{"compound": "(11-20) rhombohedral YbTlSSe surface", "space_group": "R3m, #160", "system": "8.4 Å film", "method": "GGA-PBE", "remark": "4f levels left out", "calculated band gap [eV]": 0.9}
{"compound": "(11-20) rhombohedral CdScInO4 surface", "space_group": "R3m, #160", "system": "7.0 Å film", "method": "GGA-PBE", "calculated band gap [eV]": 1.5}
{"compound": "triclinic GaAl5N3P3", "space_group": "P1, #1", "method": "PBE0", "calculated band gap [eV]": 1.9}
{"compound": "Sn4SSe2Te", "space_group": "Pmmm", "method": "GGA-PBEsol", "calculated band gap [eV]": 0.0}
{"compound": "tetragonal ordered Sc0.5In0.5N", "space_group": "P4/mmm, #123", "method": "HSE06", "calculated band gap [eV]": 1.7}
{"compound": "(110) tetragonal ordered Sc0.75In0.25N surface", "space_group": "P4/mmm, #123", "system": "11.3 Å film", "method": "GGA-PBE", "calculated band gap [eV]": 0.9}
{"compound": "(11-20) trigonal PdNiAl3 surface", "space_group": "P3m1, #156", "system": "6.1 Å film", "method": "LDA", "calculated band gap [eV]": 0.0}
{"compound": "Al2PSb", "space_group": "R3m", "system": "(11-20) surface, 12.4 Å film", "method": "PBE0@PBE", "calculated band gap [eV]": 1.8}
{"compound": "(0001) dhcp Pd surface", "space_group": "P63/mmc, #194", "system": "15.8 Å film", "method": "r²SCAN", "calculated band gap [eV]": 0.0, "experimental value": "bulk Pd (Fm-3m): band gap 0 eV (a metal, no gap)"}
{"compound": "(110) β-SiC surface", "system": "6.1 Å film, hydrogen-capped", "method": "GGA-PBE", "calculated band gap [eV]": 2.5, "experimental value": "bulk SiC (3C, F-43m): band gap 2.36 eV (298 K)"}
{"compound": "monoclinic SnGe2SiO8", "space_group": "P2, #3", "method": "HSE06@PBE", "calculated band gap [eV]": 3.6}
{"compound": "(110) CsCl-type LiAg surface", "space_group": "Pm-3m, #221", "system": "8.9 Å film", "method": "r²SCAN+D3(BJ)", "calculated band gap [eV]": 0.0}
{"compound": "Ga2TeSe", "space_group": "P3m1", "system": "sheet, 3 layers", "method": "PBE0@PBE", "calculated band gap [eV]": 1.7, "experimental value": "GaTe0.5Se0.5 (alloy, monoclinic, C2/m): band gap 1.8 eV (nanostructure, photoluminescence)"}
{"compound": "(001) monoclinic ordered Hf0.5Ti0.5O2 surface", "space_group": "P21/c, #14", "system": "10.4 Å film", "method": "LDA", "calculated band gap [eV]": 2.5, "experimental value": "Hf0.5Ti0.5O2 (orthorhombic, Pbcn): optical gap 3.42 eV (film, annealed, indirect allowed transition, XPS Hf:Ti 0.38:0.62, optical absorption)"}
{"compound": "TiRuSi", "space_group": "Pnma", "method": "GGA-PBE", "calculated band gap [eV]": 0.0}
{"compound": "Hg4SeS3", "space_group": "P-43m", "method": "PBEsol0", "calculated band gap [eV]": 0.8}